DFT results

1. ferroelectric RbH2PO4 (Fdd2), N substituting for O (next to 1 H and 1 P), 1 in 16: HSE (remark: doubtful: the cell isn't fully relaxed) theoretical maximum gap around the Fermi energy 3.467 eV, theoretical energy separation between the highest filled and lowest empty states 3.467 eV, M_tot per cell 1 μ_B, highest spin magnetic moment among all atomic sites 0.297 μ_B
2. MgRa2Sb2 (Ibam): HSE theoretical maximum gap around the Fermi energy 1.302 eV, theoretical energy separation between the highest filled and lowest empty states 1.302 eV
3. Al2GaInN4 (P3m1), neutral Al-on-Ga antisite (AlGa) (site 1 of 2), 48-atom supercell: HSE theoretical maximum gap around the Fermi energy 2.233 eV, theoretical energy separation between the highest filled and lowest empty states 2.233 eV
4. ScMgNO (P4/mmm), Sc-site Hf (HfSc), 1 of 8 replaced: GGA-PBEsol theoretical maximum gap around the Fermi energy 0.776 eV, theoretical energy separation between the highest filled and lowest empty states 0.000 eV
5. Mg2RaS3 (Immm), S-site As (AsS) (6-fold site), 1 of 27 replaced: DD-r2SCANH (remark: doubtful) theoretical maximum gap around the Fermi energy 2.000 eV
6. NiCa2N2 (I4/mmm): HSE theoretical maximum gap around the Fermi energy 2.463 eV, theoretical energy separation between the highest filled and lowest empty states 2.463 eV, highest spin magnetic moment among all atomic sites 1.320 μ_B
7. ordered Mg0.25Zn0.75O (Cmcm), Mg-site Al (AlMg), 1 of 4 replaced: GGA-PBEsol theoretical maximum gap around the Fermi energy 1.324 eV, theoretical energy separation between the highest filled and lowest empty states 0.000 eV [measured: Mg0.25Zn0.75O (alloy, wurtzite, P63mc): band gap = 3.8 eV (film, 300 K, optical absorption)]
8. magnesium orthosilicate (P-3m1): r²SCAN theoretical maximum gap around the Fermi energy 5.625 eV, theoretical energy separation between the highest filled and lowest empty states 5.625 eV [measured: Mg2SiO4 (forsterite, Pnma): band gap = 8.7 eV (300 K, normal-incidence specular reflectance)]